DFT results

Pt<sub>5</sub>Co<sub>3</sub>Al<sub>8</sub> (Pmmm); DFT-PBEsol; D<sub>calc</sub>: 10.72 g/cc; ⟨d<sub>NN</sub>⟩: 2.544 Å; lattice parameter along the a axis: 3.051 Å; unit-cell edge length b: 5.992 Å; length of lattice vector c: 11.59 Å; first-shell ⟨d⟩ at the Pt site: 2.708 Å
ZrHf<sub>2</sub>SSe<sub>5</sub> (P3m1), -0.5% [0001] uniaxial strain; r2SCAN+rVV10; lattice parameter along the a axis: 3.745 Å; length of lattice vector c: 18.34 Å; D<sub>calc</sub>: 6.523 g/cc; ⟨d<sub>NN</sub>⟩: 2.648 Å; shortest bond length from Se to its first coordination sphere: 2.666 Å; longest Se–neighbour distance in the first coordination sphere: 2.682 Å
Pd<sub>2</sub>Ni<sub>2</sub>SiGe<sub>3</sub> (Pm), +2% biaxial strain parallel to (001); PW91; mean atomic volume: 15.2 Å^3/atom
B<sub>2</sub>NP (Cm), +2.4% [001] uniaxial strain; SevenNet-0+D3(BJ) (machine-learned potential); E<sub>strain</sub>: 4.121 meV per atom; applied uniaxial stress (σ > 0 for tension): 6.047 GPa
MnCuGa<sub>2</sub> (P4/mmm); DFT-PBEsol; net magnetic moment μ: 0.59 μB per atom
LiO<sub>4</sub>Br, 2D sheet; SevenNet-0 (machine-learned potential); average in-plane Young's modulus of the sheet: 18.24 N/m
La<sub>2</sub>ZnTiO<sub>6</sub> (Fm-3m); DFT-PBEsol; mean atomic volume: 12.0 Å^3/atom; vs experiment: La2ZnTiO6 (P21/c): volume = 12.33 Å³/atom (diffraction)
AgInS<sub>2</sub> (R3m); DFT (LDA); E<sub>f</sub>: -0.51 eV atom⁻¹